Simulation summary

- B3 AgBr: r2SCAN+D4 cell volume per atom 30 Å³ per atom [measured: AgBr (Fm-3m): volume 24.07 Å³/atom (diffraction)]
- TiPt$_{3}$, film, in (111) orientation,, approx. thickness 9 Å, Pd instead of the outermost Pt: DFT (PBEsol) work function φ 5.1 eV